PET-OMAD-S (machine-learned potential) run on ZnSiN2 in P3m1 finished: atomic volume = 10 Å^3/atom
PET-OMAD-S (machine-learned potential) run on AlNb₂C MAX phase in P6₃/mmc, No. 194, +1.2% [0001] uniaxial strain finished: atomic volume = 14 Å^3/atom
optB88-vdW run on potassium fluoride in Fm3̄m, No. 225 finished: atomic volume = 19 Å^3/atom [lab value: volume 19.11 Å³/atom (diffraction)]
r²SCAN run on Ti2CuAl in P4/mmm finished: atomic volume = 15 Å^3/atom
PBE+D3 run on zinc-blende boron phosphide, 20 GPa finished: atomic volume = 11 Å^3/atom [lab value: BP (F-43m) at ambient pressure: volume 11.68 Å³/atom (diffraction)]
PBE run on CrB-type calcium monosilicide in Cmcm, No. 63 finished: atomic volume = 24 Å^3/atom [lab value: volume 24.22 Å³/atom (diffraction)]
PBEsol run on GaInN₂ in R3̄m, No. 166, +3% [0001] uniaxial strain finished: atomic volume = 11 Å^3/atom
WC run on CsCl-type RuZr finished: atomic volume = 17 Å^3/atom [lab value: volume 17.16 Å³/atom (diffraction)]